Calculations on PbHgTe2 in P3m1 with SevenNet-l3i5 (machine-learned potential) yield a bulk modulus of 25 GPa.
Calculations on AuAg2CuIn12 in #25 (at a pressure of 1 GPa) with DFT (PBEsol) yield a volume of 23.4 Å³ per atom.
With PET-OMat-S+D3(BJ) (machine-learned potential), we obtain for NiPS3 in #12 (ε_biax = +2% in the (001) plane) an energy relative to the unstrained cell of 6.990 meV/atom and a mean in-plane stress, positive in tension of 3.114 GPa.
As measured, Cs3TaO8 (I-42m) has a = 7.394 Å (powder X-ray diffraction). With DFT (PBEsol), we obtain for Cs3TaO8 in #121 a density of 5.311 g/cm³, a mean distance to the nearest neighbour of 1.898 Å, a lattice constant a of 7.358 Å, a lattice constant c of 8.173 Å and a mean distance from the Cs site to its first shell of neighbours of 2.992 Å.
With DFT (PBE), we obtain for Ca2HfRuO6 in C2/m a density of states within about 0.2 eV of the Fermi level of 0.321 states/eV per atom, a spin polarisation near the Fermi level of -99.86 % and a largest spin moment on one atom of 1.411 μB.
Calculations on Mg2CdZn3O6 in Cm (-0.5% biaxial strain in the (001) plane) with MACE-MPA-0 (machine-learned potential) yield an energy relative to the unstrained cell of 0.215 meV/atom and a mean in-plane stress, positive in tension of -0.534 GPa.
In the lab, unstrained CdS (phase not stated) shows a density of 4.82 g/cm³ (single crystal, hexagonal, class 6mm). Calculations on CdS in #186 (ε_biax = +1% in the (10-10) plane) with DFT (PBE) yield a lattice constant c of 13.82 Å, a density of 4.552 g/cm³, a mean distance to the nearest neighbour of 2.572 Å, a shortest distance from Cd to its first shell of neighbours of 2.572 Å, a longest distance from Cd to its first shell of neighbours of 2.583 Å and a strain normal to the (10-10) plane of -1.027 %.
Calculations on La2Si2O7 in P21/m (+1.5% biaxial strain in the (001) plane) with DFT (PBEsol) (remark: without LO-TO splitting) yield a highest zone-center phonon of 987 cm⁻¹.
With PBE+D3(BJ), we obtain for In2SeS in #6 (+2.4% biaxial (001) strain at constant perpendicular cell length) an energy relative to the unstrained cell of 8.528 meV/atom and a mean in-plane stress, positive in tension of 1.978 GPa.
Calculations on VW in #65 with DFT-LDA yield a lowest optical phonon at the zone centre (negative if imaginary) of 224.1 cm⁻¹.
Calculations on TiSiC2 in #186 (ε_biax = -2% in the (0001) plane) with PET-MAD-S 1.6 (machine-learned potential) yield a volume of 11.5 Å³ per atom.
Calculations on YTlOSe in Pmm2 (+1.6% biaxial strain in the (010) plane) with DFT (PBE) yield a longest distance from Tl to its first shell of neighbours of 3.023 Å and a strain normal to the (010) plane of -1.477 %.
With optB88-vdW, we obtain for ZrWMo2S8 in #25 (uniaxially strained by -2% along [100]) (remark: doubtful: the average over energy may be far from the value at the Fermi level itself, and can even change the other way) a density of states within about 0.4 eV of the Fermi level of 0.304 states/eV per atom.
With DFT (PBE), we obtain for Ta3NbC4 in #12 (uniaxially strained by -0.5% along [001]) a volume of 11.2 Å³ per atom.
With PBE+D3, we obtain for In2PCl in #31 a theoretical band gap of 0.47 eV.
Calculations on LiH in #225 (uniaxially strained by -2% along [111]) with PET-MAD-S 1.6+D3(BJ) (machine-learned potential) yield an energy relative to the unstrained cell of 1.082 meV/atom and a uniaxial stress, positive in tension of -2.256 GPa.